DFT results

Task: estimate the DFT-r2SCAN result for NbCoAg intermetallic (P6_3/mmc, hexagonal).
Answer: net magnetization 0.43 μB per atom

Task: estimate the LDA+U result for NiRe2O8 (P-3m1) (+3% biaxial strain in the (0001) plane, other dimensions held).
Answer: net magnetization 0.18 μB per atom

Q: What does AM05 give for YCo4Ga intermetallic (F-43m, cubic)?
A: The net magnetization is 0.75 μB per atom.
In the lab, YCo4Ga (alloy, P6/mmm) shows a saturation moment per atom of 0.7167 μB (4 K, magnetisation to 9 T).

Task: estimate the r2SCAN+rVV10 result for rock salt nickel oxide (remark: not the ground state).
Answer: net magnetization 1.00 μB per atom

Task: estimate the DFT-HSE06 result for vanadium gallium fluoride (VGaF6) (R-3, rhombohedral) (under biaxial strain of +2.25% in the (0001) plane, other dimensions fixed).
Answer: net magnetization 0.25 μB per atom

Task: estimate the DFT-PBEsol result for Cs2VI3F (Immm, orthorhombic) (uniaxial strain ε = +1% along [010]).
Answer: net magnetization 0.43 μB per atom

Task: estimate the r2SCAN+rVV10 result for CoNi3 intermetallic (R-3m, rhombohedral) (under biaxial strain of +2.4% in the (0001) plane, other dimensions fixed).
Answer: net magnetization 1.01 μB per atom
When unstrained CoNi3 (alloy, Fm-3m) is measured, the saturation moment per atom is 0.9625 μB (magnetic induction).

Task: estimate the optB88-vdW result for FeCo2Al4 intermetallic (I4/mmm, tetragonal).
Answer: net magnetization 0.02 μB per atom

Task: estimate the LAK result for NiS2 (Pa-3) (on the lattice of AgS2).
Answer: net magnetization 0.67 μB per atom

Q: What does rVV10+SOC give for Fe2CuAl3 intermetallic (P4/mmm, tetragonal)?
A: The net magnetization is 0.00 μB per atom.

Task: estimate the r2SCAN+rVV10 result for VSnS2Se2 (P-3m1, trigonal).
Answer: net magnetization 0.18 μB per atom

Q: What does optB88-vdW give for LaCo5Al2 intermetallic (I4/mmm, tetragonal)?
A: The net magnetization is 0.30 μB per atom.

Task: estimate the DFT-HSE06 result for Co2B (I4/mcm).
Answer: net magnetization 0.97 μB per atom
When it is measured, the saturation moment per atom is 0.507 μB (Al2Cu type, bulk magnetic measurements).

Q: What does LDA+SOC give for FePdPt2 intermetallic (P4/mmm, tetragonal) (uniaxial strain ε = -1.5% along [110])?
A: The net magnetization is 1.01 μB per atom.

Task: estimate the DFT-r2SCAN result for Ti2CoIn (F-43m) (remark: doubtful).
Answer: net magnetization 0.50 μB per atom

Task: estimate the DFT (LDA) result for cobalt cadmium oxide (CoCd2O3) (Cc, monoclinic) (remark: not the ground state).
Answer: net magnetization 0.53 μB per atom

Task: estimate the DFT-HSE06 result for praseodymium aluminum nickel oxide (Pr2AlNiO6) (R-3, rhombohedral).
Answer: net magnetization 0.50 μB per atom

Q: What does vdW-DF-cx give for Mn2Fe2PdPt intermetallic (P2/m, monoclinic) (remark: not the ground state)?
A: The net magnetization is 2.21 μB per atom.

Q: What does DFT-PBEsol give for lanthanum iron fluoride (LaFeF6) (Fm-3m, cubic) ((110) biaxial strain, ε = -0.8%)?
A: The net magnetization is 0.62 μB per atom.

Q: What does r2SCAN+rVV10 give for cubic manganese hexafluorozirconate ((001) biaxial strain, ε = +1%)?
A: The net magnetization is 0.62 μB per atom.

Q: What does r2SCAN+rVV10 give for barium chromium fluoride (BaCrF6) (R-3m, rhombohedral) (under biaxial strain of +1% in the (0001) plane, other dimensions fixed)?
A: The net magnetization is 0.25 μB per atom.

Task: estimate the r2SCAN+rVV10 result for HfVPtS6 (P3m1) (on the lattice of HfNbPtS6).
Answer: net magnetization 0.11 μB per atom

Task: estimate the BLYP result for FeMn2CoAl2 intermetallic (I4/mmm, tetragonal).
Answer: net magnetization 1.34 μB per atom

Task: estimate the r2SCAN+rVV10 result for V3Co4Zn intermetallic (R-3m, rhombohedral).
Answer: net magnetization 0.62 μB per atom